AgLaSe2 in P-421m, #113 by r2SCAN+rVV10 => magnetic moment 0.00 μB/atom
titanium sesquioxide (Ti2O3) in Immm, #71 by DFT (r2SCAN) => formation energy -3.16 eV atom⁻¹; vs observed: Ti2O3 (α, R-3c): formation enthalpy = -1520 kJ/mol (298 K)
gadolinium metaborate (GdB3O6) in P-1, #2 by DFT (r2SCAN) => cell volume per atom 11.4 A^3/atom; vs observed: GdB3O6 (C2/c): volume = 9.81 Å³/atom (diffraction)
SnGeTe2 in R3m by DFT (r2SCAN) => formation energy -0.16 eV atom⁻¹
Cu3SeS2 in Imm2, #44 by r2SCAN, from the Fermi surface => ⟨ħω_p⟩ 5.17 eV
Ga2InLi2Ge2As in P3m1, #156 by r2SCAN+rVV10 => cell volume per atom 20.0 A^3/atom
Hf3TaN2 in P-3m1 by DFT (r2SCAN) => shear modulus μ 146 GPa, modulus of elasticity in tension 359 GPa
GaLuCs2O4 in P1, #1 by DFT (r2SCAN) => formation energy -2.42 eV atom⁻¹
Sr6YAl(BO3)6 in R-3, carriers: electrons by hybrid DFT (HSE06) => smallest principal electron effective mass (HSE06) 0.52 m_0, effective mass m* of electrons along the axis of largest mass from the HSE06 hybrid functional 0.52 m_0, HSE06 electron DOS mass 0.51 m_0, assured m*_DOS,e (HSE06) 0.51 m_0, n-type Fermi surface complexity factor N_v*K* from HSE06 1, assured n-type complexity factor calculated with the HSE06 hybrid functional 1
Bi3Pt2PdIr6Hf6Sc3Sb6 in P3m1, #156 by DFT (r2SCAN) => cell volume per atom 21.4 A^3/atom
ordered Rb0.75K0.25GaO2 in P21/c, #14 by r2SCAN+rVV10 => magnetic moment 0.00 μB/atom
Ti4ScC4O in I4/m, #87, spin-orbit: if heavy by phonons alone in r2SCAN, at 300 K => phonon-limited electrical resistivity at 300 K 16.35 micro-ohm cm, conduction-electron mean free path at 300 K calculated with r2SCAN plus any correction for spin-orbit interaction 12.2 nm
VThO3 in Pnma, #62 by r2SCAN+U, with HSE06's ε∞ => ε(0) 23.4
Be3ZnSe4 in I-42m, #121, temperature: 300 by Boltzmann equation in r2SCAN+rVV10 => direction-averaged lattice contribution to the thermal conductivity at 300 K from Boltzmann transport theory at the r2SCAN level 26.59 W/m·K, minimum over directions of the lattice thermal conductivity (LTC) at 300 K using r²SCAN with a dispersion correction 25.7 W/m·K, κ_ph anisotropy ratio (max/min, 300 K, r2SCAN-BTE) 1.05, mean relative phonon linewidth at 300 K (BTE, r2SCAN) 0.44 %, r2SCAN BTE coherent share of κ_lat at 300 K 0.55 %
spinel cadmium indium selenide by r2SCAN+rVV10 => calculated direct band gap 0.92 eV; vs observed: CdIn2Se4 (P-42m): smallest direct gap = 1.72 eV (photocurrent spectral response in a photoelectrochemical cell)
chromium difluoride (CrF2) in P21/c, #14, temperature: 300 by Boltzmann equation in PET-OMat, on a structure that the potential relaxed and DFT didn't => ratio of coherences' conductivity κ_C to total lattice thermal conductivity at 300 K (Boltzmann equation, machine-learned force field) 5.03 %, fractional four-phonon scattering rate Γ_4/Γ_tot of heat-carrying phonons at 300 K from the Boltzmann transport equation (BTE) using an ML interatomic potential 11.9 %, Λ_50 at 300 K (phonon BTE, MLIP) 9.9 nm, lattice thermal conductivity along the a axis at 300 K from the Boltzmann transport equation with a machine learning interatomic potential 4.93 W/m·K, phononic thermal conductivity κ_ph parallel to the crystallographic b axis at 300 K from the BTE with a machine learning potential (MLP) 5.18 W/m·K, MLIP-based BTE lattice thermal conductivity along c at 300 K 9.37 W/m·K
Cs3KHf2O6 in P63/mcm by DFT (r2SCAN) => r2SCAN electronic dielectric constant 3.80
ordered SiTe0.5S1.5(11-2) surface in C2, #5 by r2SCAN+rVV10 => γ_surf 0.66 J/m²
Ba3InTa4O12 in Im-3m by DFT (r2SCAN) => shear modulus μ 106 GPa, modulus of elasticity in tension 270 GPa
iron monoaluminide (FeAl) in P4/mmm, #123, (210) face by DFT (r2SCAN) => electron work function 4.30 eV
CsSi8H in P21/m, #11 by DFT (r2SCAN) => crystallographic density D_x 2.77 g/cm³, energy above the lowest-energy combination of other phases 18 meV per atom, crystal binding energy relative to isolated atoms 4.08 eV atom⁻¹
Mg2Zn3(Br3)2(OH)8 in P-1 by an independent-particle absorption spectrum (r2SCAN+rVV10, shifted to HSE06's gap) => calculated offset of the absorption edge above E_g 0.09 eV, birefringence at a wavelength of 589 nm 2.352, real part of the complex refractive index at 589 nm 2.71
Zn2HgAsI3 in Pmm2, #25 by DD-r2SCANH with spin-orbit coupling => calculated band-gap energy 2.23 eV
SnCuTlCs2Te4 in P212121, #19 by hybrid DFT (HSE06) => calculated band-gap energy 1.46 eV
Rh15FeO24 in P1, #1, gap: HSE06, wavelength: 365, period: 100, width: 30, height: 150 by r2SCAN+U with the gap of HSE06, with independent particles => real part of the film's complex refractive index at 365 nm 4.03, extinction coefficient k of the film at 365 nm 1.94
TiCu2Se3 in C222, #21, temperature: 600, bands: hse06, carriers: holes, doping: 19 by strained cells' stresses (r2SCAN+rVV10) => longitudinal elastic constant supplied to AMSET 52 GPa
GaSi2 in R-3m by a learned potential, on a structure that the potential relaxed and DFT didn't => volume of the MLFF-optimized structure without DFT optimization 20.77 A^3/atom, ΔE_f with both energy and relaxation from an ML potential instead of DFT 0.105 eV atom⁻¹, energy relative to competing phases from a machine-learning potential, on a geometry optimized with the potential but not with DFT 105 meV per atom
Li5PbBi5ZnCl24 in I-4 by r2SCAN+rVV10 => magnetic moment 0.00 μB/atom
ZrSc3N4 in Pm-3m, #221, spin-orbit: if heavy by DFT (r2SCAN) => electron-phonon-coupling-weighted log-average phonon energy 46.7 meV, λ × mean-squared phonon energy from r2SCAN (SOC correction included, if any) 764 meV²
Sc2KTe3 in P-3m1, #164 by r2SCAN+rVV10 => bulk modulus B_0 43 GPa
PdBaSi3 in I4mm, #107 by DFT (r2SCAN) => cell volume per atom 19.9 A^3/atom
FeW3B3 in Cmcm, #63, gap: HSE06 by an index that was given by hand (remark: with an index that was given by hand) => mask's best-focus shift between two pitches 5.3 nm, absorber thickness for OD = 3 at λ = 193 nm 38 nm, photomask dense-line image contrast 94.5 %, real part of the film's complex refractive index at 193 nm 2.40, extinction coefficient k of the film at 193 nm 2.70